Computed values

Task: estimate the r²SCAN+rVV10, corrected for spin-orbit coupling result for C15 LaPt2.
Answer: formation energy -1.13 eV per atom

Q: What does RPBE give for zinc tantalate in P4_2/mnm?
A: The formation energy is -2.36 eV per atom.

Task: estimate the HSE06+D3 result for Co2TiGa in Fm-3m.
Answer: formation energy -0.61 eV per atom
Measurements on it find a formation enthalpy of -216.8 kJ/mol, or -0.5617 eV/atom (powder, 298 K, high-temperature direct synthesis calorimetry).

Task: estimate the PBE result for CsCl-type caesium bromide.
Answer: formation energy -1.77 eV per atom
When CsBr (Pm-3m) is measured, the formation enthalpy is -395 kJ/mol (298 K).

Q: What does RPBE give for α-selenious anhydride?
A: The formation energy is -0.56 eV per atom.
As measured, it has a formation enthalpy of -56.33 kcal/mol (298 K).

Task: estimate the MACE-MPA-0 (a learned potential that was trained on PBE), at its own relaxed structure and not DFT's result for 1T-platinum disulphide.
Answer: formation energy -0.35 eV per atom
Measurements on it find a formation enthalpy of -26 kcal/mol (298 K).

Task: estimate the BEEF-vdW result for Pd2Al in Pnma.
Answer: formation energy -0.79 eV per atom

Q: What does HSE06+D3 give for K2CuNbS4 in Fddd?
A: The formation energy is -1.16 eV per atom.